orthorhombic Al2 In1 N3 [Cmc2₁, orthorhombic], +2% (001) biaxial strain; r²SCAN; cell volume per atom 12.2 Å3/atom
zinc-blende gallium(III) nitride, under biaxial strain of +2.4% in the (001) plane, other dimensions fixed; DFT-LDA; total energy per atom referenced to zero strain 16.30 meV/atom; ⟨σ_∥⟩ (tension positive) 9.216 GPa
beta-disodium disulfide, -3% (112̄0) biaxial strain; SCAN; hole effective mass m_h* harmonically averaged over directions 0.930 m₀
In2GaAlO6 [P-6m2], +3% shear strain between [0001] and [11-20]; GGA-PBE; total energy per atom referenced to zero strain 3.167 meV/atom; shear stress 2.912 GPa
Bi1 In2 Sb1 Te6, free-standing 2D crystal, +1% uniaxial strain along the shortest lattice vector; HSEsol (remark: doubtful); IP 5.60 eV
trigonal ordered CaBr₀.₅I₁.₅ [P3m1, trigonal]; BLYP+D3; E_form -2.29 eV atom⁻¹
BN [F-43m], at 1.5 GPa; r²SCAN (remark: without LO-TO splitting); ω_max(Γ) 1048 cm⁻¹; vs experiment: BN (zinc blende (cubic), F-43m) at ambient pressure: highest zone-centre phonon = 1056 cm⁻¹ (Raman scattering)
CdInGe [F-43m]; GGA-PBEsol; E_form 0.15 eV atom⁻¹
tetragonal Hf1 La1 Na1 O6 Sn1 [I4̄, tetragonal], +1.6% axial strain in the [110] direction; GGA-PBEsol; cell volume per atom 13.1 Å3/atom
tetragonal ordered Sn₀.₂Si₀.₈C [I4̄m2, tetragonal]; vdW-DF-C09; electron effective mass m* 0.29 m₀
hexagonal Ga2 Mg4 O7 [P6₃/mmc, hexagonal]; GGA-PBEsol; electron effective mass m* 0.29 m₀
orthorhombic Hf1 O8 Sn3 [Pmmm, orthorhombic], under 4.5 GPa pressure; GGA-PBE (remark: doubtful); hole effective mass m_h* harmonically averaged over directions 1.777 m₀
orthorhombic auric selenide (Au₂Se₃) [Fdd2, orthorhombic]; SevenNet-l3i5 (machine-learned potential); lowest ω_opt(Γ) (< 0 if imaginary) 38.03 cm⁻¹
In4Te2SeS [P3m1]; PBE+D3(BJ); E_form -0.37 eV atom⁻¹
hexagonal La1 Pd2 [P6/mmm, hexagonal], -2% (0001) biaxial strain; GGA-PBEsol; lattice strain Δd/d_0 of the (0001) planes 2.973 %
hexagonal B2 Ir3 Nd1 [P6/mmm, hexagonal]; SCAN; electronic DOS in a window of about ±0.2 eV centered on the Fermi energy 0.135 states/eV per atom; spin polarization near the Fermi level 19.12 %; largest atomic spin magnetic moment 2.906 Bohr magnetons
monoclinic Ge1 Ni1 Pd1 Si1 [Pm, monoclinic]; r²SCAN (remark: doubtful: it includes the strain energy of another functional's geometry); E_form -0.40 eV atom⁻¹
tetragonal K4 Pb1 Te3 [I4/mcm, tetragonal]; GGA-PBEsol; hole effective mass m_h* harmonically averaged over directions 0.204 m₀
triclinic Mg2 S3 Se1 Zn2 [P1, triclinic], P1-type order, 67% pairs of dissimilar atoms; PET-OMat-S (machine-learned potential); relative energy taking the Cm atomic ordering with 58% unlike-species pairs as zero 11.58 meV/atom
hexagonal Mo1 N2 Ti1 [P6₃/mmc, hexagonal]; AM05; cell volume per atom 9.6 Å3/atom
Na2MgMn3O8 [R-3m]; GGA-PBE; calculated density 3.841 g/cm³; avg. NN distance r_NN 1.975 Å; a 5.945 Å; c lattice constant 15.39 Å; mean bond length between the Na site and its 3 nearest neighbours 2.144 Å
bcc ruthenium metal; GGA-PBEsol; cell volume per atom 13.8 Å3/atom; vs experiment: Ru (P63/mmc): volume = 13.57 Å³/atom (diffraction)
trigonal Hf1 Mo1 N2 [P3̄m1, trigonal], +1% (112̄0) biaxial strain; GGA-PBE; lattice strain Δd/d_0 of the (112̄0) planes -0.673 %
monoclinic C5 Ge3 Si7 Sn1 [Pm, monoclinic]; DFT-LDA; electronic DOS in a window of about ±0.4 eV centered on the Fermi energy 0.202 states/eV per atom